First-principles data

We ran r²SCAN on SrZn₂AsP [I4mm] and found that its average volume per atom is 20.9 Å³ per atom.
We ran r²SCAN on Mg3Mn2N4 [R-3m] and found that its average volume per atom is 10.3 Å³ per atom.
When LaThN [P4/nmm] is calculated with r2SCAN+rVV10, the average volume per atom is 23.3 Å³ per atom.
When In₂MoO₆ [P2/c] is calculated with r²SCAN, the average volume per atom is 12.3 Å³ per atom.
When NiTa2N4 [P2/c] (no spin) is calculated with r²SCAN, the average volume per atom is 11.7 Å³ per atom.
We ran PBE0 on ordered Rb₀.₅Li₀.₅Cl [P4₁2₁2] and found that its average volume per atom is 28.7 Å³ per atom.
When Na₄WSe₄S [P2₁/c] is calculated with r2SCAN+rVV10, the average volume per atom is 27.7 Å³ per atom.
When rutile MnF2 [P42/mnm] is calculated with r²SCAN, the average volume per atom is 13.0 Å³ per atom. In experiments on it, the volume is 13.10 Å³/atom (diffraction).